First-principles data

Task: estimate the r²SCAN result for Pb5SnTe6 (space group C2/m).
Answer: volume per atom 34.5 A^3/atom

Task: estimate the LDA result for Pd3Al2 (space group I4/mmm).
Answer: volume per atom 13.8 A^3/atom

Task: estimate the AM05 result for Hf3Si2 (space group P4/mbm) (-2% biaxial strain in the (110) plane).
Answer: volume per atom 17.0 A^3/atom

Experiment gives unstrained BaBiO3 (R-3) a volume of 16.58 Å³/atom (diffraction).
Q: What does optB88-vdW give for rhombohedral BaBiO3 (space group R-3) (uniaxial strain ∥ [0001]: -0.8%)?
A: The volume per atom is 17.3 A^3/atom.